Relaxed structures from a DFT study of interstitial Pd in MoS2 (P63/mmc)

They can include metastable forms and reference structures, such as a clean host or a free molecule. Learned potentials proposed many of the starting structures, and made any amorphous part.

A periodic cell (Mo18PdS36, charge -2), relaxed in r2SCAN+rVV10:
55
Lattice="9.5196 0 0 4.7598 8.2442 0 0 0 12.4361" pbc="T T T"
Pd 9.503 0.005 0.053
S 1.599 0.919 1.67
S 4.771 0.936 1.673
S 7.932 0.92 1.681
S 3.198 3.662 1.68
S 6.335 3.66 1.693
S 9.522 3.66 1.666
S 4.763 6.416 1.672
S 7.934 6.413 1.673
S 11.106 6.412 1.673
Mo 9.524 1.834 3.237
Mo 7.931 4.569 3.228
Mo 11.116 4.556 3.222
Mo 6.35 7.333 3.24
Mo 12.692 7.328 3.244
Mo 9.511 7.353 3.226
Mo 3.193 1.837 3.261
Mo 6.339 1.832 3.268
Mo 4.76 4.584 3.273
S 1.589 0.92 4.799
S 4.764 0.918 4.808
S 7.947 0.916 4.803
S 3.183 3.667 4.807
S 6.353 3.672 4.806
S 9.526 3.668 4.778
S 4.767 6.431 4.806
S 7.947 6.407 4.782
S 11.093 6.403 4.777
S 3.193 1.845 7.749
S 6.337 1.841 7.744
S 9.517 1.818 7.72
S 4.759 4.578 7.749
S 7.933 4.576 7.725
S 11.099 4.58 7.722
S 6.339 7.33 7.723
S 9.518 7.327 7.721
S 12.694 7.326 7.727
Mo 1.589 0.918 9.282
Mo 4.774 0.894 9.301
Mo 7.936 0.914 9.285
Mo 3.168 3.691 9.305
Mo 6.353 3.678 9.3
Mo 9.525 3.662 9.256
Mo 4.761 6.414 9.289
Mo 7.944 6.416 9.262
Mo 11.091 6.41 9.268
S 7.949 4.586 10.837
S 11.087 4.585 10.848
S 6.348 7.332 10.848
S 3.179 1.835 10.853
S 6.351 1.833 10.854
S 9.523 1.826 10.855
S 4.762 4.587 10.86
S 9.514 7.312 10.856
S 12.687 7.327 10.853

A periodic cell (Mo18PdS36, charge -1, atomic moments summing to 0.8 μB), relaxed in r2SCAN+rVV10:
55
Lattice="9.5196 0 0 4.7598 8.2442 0 0 0 12.4361" pbc="T T T"
Pd 9.509 0.003 0.051
S 1.598 0.921 1.679
S 4.769 0.932 1.676
S 7.93 0.924 1.686
S 3.191 3.664 1.679
S 6.341 3.663 1.686
S 9.523 3.661 1.667
S 4.765 6.409 1.681
S 7.933 6.416 1.669
S 11.112 6.416 1.668
Mo 9.522 1.835 3.24
Mo 7.933 4.575 3.225
Mo 11.112 4.569 3.221
Mo 6.351 7.329 3.241
Mo 9.517 7.34 3.222
Mo 12.691 7.327 3.242
Mo 3.188 1.837 3.253
Mo 6.338 1.836 3.26
Mo 4.76 4.572 3.262
S 1.591 0.92 4.795
S 4.763 0.916 4.798
S 7.941 0.918 4.797
S 3.177 3.667 4.798
S 6.358 3.672 4.8
S 9.526 3.672 4.778
S 4.766 6.42 4.798
S 7.947 6.41 4.78
S 11.098 6.407 4.777
S 3.186 1.841 7.75
S 6.337 1.838 7.747
S 9.519 1.828 7.729
S 4.758 4.574 7.749
S 7.926 4.575 7.729
S 11.106 4.58 7.73
S 6.344 7.329 7.73
S 9.52 7.331 7.731
S 12.692 7.327 7.732
Mo 1.593 0.92 9.284
Mo 4.768 0.907 9.305
Mo 7.933 0.918 9.285
Mo 3.172 3.678 9.306
Mo 6.35 3.671 9.303
Mo 9.524 3.674 9.267
Mo 4.762 6.412 9.286
Mo 7.946 6.412 9.27
Mo 11.096 6.41 9.275
S 9.52 1.835 10.845
S 7.942 4.584 10.843
S 11.094 4.583 10.85
S 6.352 7.325 10.841
S 12.688 7.325 10.846
S 3.172 1.831 10.858
S 6.351 1.83 10.858
S 4.761 4.586 10.861
S 9.515 7.316 10.853

A periodic cell (Mo18PdS36, charge -1, atomic moments summing to 0.8 μB), relaxed in r2SCAN+rVV10 with forces of up to 0.33 eV/Å left:
55
Lattice="9.5196 0 0 4.7598 8.2442 0 0 0 12.4361" pbc="T T T"
S 1.565 0.954 1.429
S 4.739 0.952 1.408
S 7.923 0.951 1.411
S 3.136 3.686 1.431
S 6.328 3.702 1.411
S 9.509 3.696 1.429
S 4.743 6.442 1.411
S 7.915 6.448 1.406
S 11.091 6.438 1.405
Mo 6.322 1.854 2.946
Mo 9.513 7.366 2.946
Mo 12.662 7.358 2.949
Mo 3.152 1.849 2.985
Mo 9.498 1.859 2.984
Mo 4.731 4.606 2.963
Mo 7.916 4.61 2.962
Mo 11.077 4.622 2.986
Mo 6.325 7.363 2.966
S 1.565 0.941 4.542
S 4.755 0.944 4.526
S 7.904 0.944 4.521
S 3.152 3.697 4.539
S 6.32 3.684 4.514
S 9.492 3.701 4.541
S 4.728 6.444 4.527
S 7.932 6.46 4.514
S 11.089 6.458 4.529
Pd 6.474 5.538 6.151
S 3.161 1.829 7.774
S 6.35 1.833 7.762
S 9.53 1.831 7.78
S 4.751 4.571 7.776
S 7.947 4.559 7.786
S 11.106 4.561 7.772
S 6.334 7.34 7.789
S 9.52 7.321 7.762
S 12.697 7.322 7.763
Mo 4.763 0.923 9.317
Mo 7.939 0.917 9.32
Mo 3.169 3.657 9.346
Mo 6.351 3.655 9.337
Mo 4.76 6.411 9.339
Mo 7.941 6.414 9.338
Mo 11.115 6.398 9.317
Mo 1.59 0.922 9.357
Mo 9.536 3.656 9.357
S 3.18 1.827 10.889
S 6.348 1.819 10.875
S 9.514 1.822 10.896
S 4.761 4.574 10.891
S 7.932 4.577 10.893
S 11.112 4.577 10.894
S 6.348 7.32 10.894
S 9.533 7.329 10.871
S 12.685 7.327 10.874

A periodic cell (Mo18PdS36, charge -1, net moment 1 μB), relaxed in HSE06:
55
Lattice="9.5196 0 0 4.7598 8.2442 0 0 0 12.4361" pbc="T T T"
Pd 9.511 0.003 0.051
S 1.595 0.92 1.7
S 4.769 0.933 1.699
S 7.929 0.923 1.707
S 3.19 3.663 1.702
S 6.341 3.663 1.708
S 9.523 3.66 1.691
S 4.764 6.408 1.704
S 7.933 6.415 1.695
S 11.111 6.414 1.695
Mo 3.184 1.835 3.249
Mo 9.52 1.835 3.239
Mo 7.935 4.574 3.227
Mo 11.108 4.566 3.223
Mo 6.351 7.329 3.241
Mo 9.515 7.341 3.224
Mo 12.688 7.327 3.241
Mo 6.339 1.837 3.257
Mo 4.761 4.568 3.259
S 1.59 0.92 4.774
S 4.763 0.917 4.776
S 7.939 0.917 4.775
S 3.175 3.665 4.775
S 6.359 3.672 4.778
S 9.525 3.67 4.758
S 4.764 6.419 4.775
S 7.946 6.409 4.758
S 11.098 6.406 4.755
S 3.187 1.841 7.772
S 6.338 1.838 7.769
S 9.52 1.829 7.752
S 4.76 4.577 7.769
S 7.925 4.576 7.751
S 11.108 4.582 7.753
S 6.346 7.33 7.752
S 9.521 7.329 7.753
S 12.693 7.327 7.753
Mo 1.596 0.92 9.285
Mo 4.769 0.906 9.303
Mo 7.934 0.918 9.286
Mo 3.176 3.681 9.304
Mo 6.349 3.673 9.301
Mo 9.524 3.679 9.27
Mo 4.764 6.412 9.288
Mo 7.944 6.41 9.273
Mo 11.099 6.412 9.28
S 3.173 1.833 10.832
S 6.352 1.831 10.832
S 9.521 1.836 10.823
S 4.761 4.588 10.836
S 7.942 4.584 10.82
S 11.094 4.583 10.826
S 6.353 7.326 10.821
S 9.515 7.315 10.83
S 12.69 7.327 10.827

A periodic cell (Mo18PdS36, charge -2), relaxed in HSE06:
55
Lattice="9.5196 0 0 4.7598 8.2442 0 0 0 12.4361" pbc="T T T"
Pd 9.507 0.004 0.053
S 1.595 0.917 1.691
S 4.771 0.938 1.695
S 7.932 0.918 1.701
S 3.198 3.661 1.704
S 6.334 3.66 1.715
S 9.521 3.658 1.693
S 4.762 6.418 1.694
S 7.933 6.413 1.701
S 11.105 6.411 1.702
Mo 9.521 1.832 3.237
Mo 7.932 4.566 3.23
Mo 11.113 4.552 3.226
Mo 6.347 7.333 3.241
Mo 12.692 7.329 3.245
Mo 9.509 7.356 3.229
Mo 3.19 1.835 3.257
Mo 6.34 1.834 3.266
Mo 4.76 4.579 3.27
S 1.588 0.92 4.779
S 4.764 0.92 4.787
S 7.944 0.916 4.783
S 3.183 3.665 4.784
S 6.353 3.671 4.785
S 9.524 3.665 4.758
S 4.766 6.428 4.786
S 7.945 6.407 4.76
S 11.092 6.402 4.755
S 9.518 1.819 7.74
S 7.933 4.577 7.745
S 11.1 4.582 7.744
S 6.34 7.331 7.744
S 9.519 7.326 7.742
S 12.696 7.326 7.747
S 3.193 1.845 7.772
S 6.339 1.841 7.766
S 4.76 4.581 7.769
Mo 1.592 0.918 9.281
Mo 4.776 0.891 9.298
Mo 7.937 0.914 9.285
Mo 3.171 3.695 9.301
Mo 6.352 3.68 9.298
Mo 9.525 3.665 9.258
Mo 4.763 6.415 9.289
Mo 7.943 6.415 9.264
Mo 11.094 6.412 9.271
S 3.18 1.836 10.825
S 6.352 1.834 10.827
S 9.524 1.825 10.834
S 4.763 4.589 10.834
S 7.95 4.586 10.813
S 11.087 4.585 10.825
S 6.348 7.333 10.828
S 9.513 7.31 10.833
S 12.69 7.329 10.834

A periodic cell (Mo18PdS36, charge -1, net moment 1 μB), relaxed in DD-RSH-CAM:
55
Lattice="9.5196 0 0 4.7598 8.2442 0 0 0 12.4361" pbc="T T T"
Pd 9.511 0.003 0.051
S 1.595 0.921 1.704
S 4.769 0.933 1.701
S 7.928 0.923 1.711
S 3.19 3.663 1.705
S 6.341 3.663 1.711
S 9.523 3.66 1.694
S 4.764 6.408 1.709
S 7.933 6.416 1.698
S 11.111 6.415 1.697
Mo 9.519 1.834 3.241
Mo 7.934 4.574 3.228
Mo 11.108 4.566 3.225
Mo 6.35 7.329 3.243
Mo 9.515 7.341 3.226
Mo 12.688 7.327 3.244
Mo 3.185 1.835 3.251
Mo 6.339 1.838 3.259
Mo 4.761 4.567 3.261
S 1.591 0.92 4.775
S 4.763 0.917 4.777
S 7.939 0.917 4.777
S 3.175 3.665 4.777
S 6.359 3.672 4.78
S 9.525 3.67 4.76
S 4.764 6.419 4.777
S 7.946 6.409 4.76
S 11.098 6.406 4.756
S 7.925 4.576 7.749
S 6.346 7.329 7.75
S 3.187 1.841 7.771
S 6.338 1.838 7.768
S 9.52 1.829 7.75
S 4.759 4.577 7.768
S 11.108 4.582 7.751
S 9.521 7.329 7.751
S 12.693 7.326 7.752
Mo 1.597 0.92 9.283
Mo 4.769 0.906 9.302
Mo 7.934 0.917 9.284
Mo 3.176 3.681 9.302
Mo 6.349 3.673 9.3
Mo 9.524 3.679 9.267
Mo 4.765 6.413 9.285
Mo 7.945 6.41 9.27
Mo 11.099 6.412 9.277
S 3.173 1.833 10.83
S 6.352 1.831 10.83
S 9.521 1.837 10.819
S 4.761 4.587 10.833
S 7.942 4.584 10.817
S 11.094 4.583 10.823
S 6.353 7.325 10.816
S 9.515 7.314 10.827
S 12.689 7.326 10.822

A periodic cell (Mo18PdS36, charge -2), relaxed in DD-RSH-CAM:
55
Lattice="9.5196 0 0 4.7598 8.2442 0 0 0 12.4361" pbc="T T T"
Pd 9.507 0.004 0.052
S 1.596 0.918 1.695
S 4.771 0.938 1.698
S 7.931 0.918 1.705
S 3.199 3.661 1.706
S 6.334 3.66 1.717
S 9.521 3.658 1.695
S 4.761 6.417 1.698
S 7.933 6.413 1.703
S 11.105 6.411 1.704
Mo 9.521 1.831 3.24
Mo 7.931 4.566 3.232
Mo 11.113 4.552 3.227
Mo 6.347 7.333 3.244
Mo 12.692 7.329 3.248
Mo 9.509 7.356 3.231
Mo 3.19 1.835 3.26
Mo 6.34 1.834 3.268
Mo 4.76 4.58 3.272
S 1.588 0.92 4.781
S 4.764 0.92 4.789
S 7.944 0.916 4.785
S 3.183 3.666 4.786
S 6.353 3.671 4.787
S 9.525 3.666 4.759
S 4.766 6.429 4.787
S 7.946 6.407 4.762
S 11.092 6.402 4.756
S 9.518 1.818 7.739
S 7.933 4.577 7.743
S 11.1 4.581 7.742
S 6.34 7.331 7.742
S 9.519 7.326 7.74
S 12.695 7.326 7.745
S 3.194 1.846 7.77
S 6.338 1.841 7.765
S 4.76 4.581 7.768
Mo 1.592 0.919 9.279
Mo 4.776 0.891 9.296
Mo 7.937 0.914 9.282
Mo 3.171 3.695 9.3
Mo 6.353 3.681 9.296
Mo 9.525 3.665 9.256
Mo 4.764 6.415 9.286
Mo 7.943 6.415 9.261
Mo 11.094 6.412 9.269
S 3.18 1.836 10.823
S 6.351 1.834 10.824
S 9.524 1.826 10.829
S 4.763 4.589 10.832
S 7.95 4.586 10.811
S 11.087 4.585 10.822
S 6.349 7.333 10.823
S 9.513 7.31 10.831
S 12.689 7.328 10.83
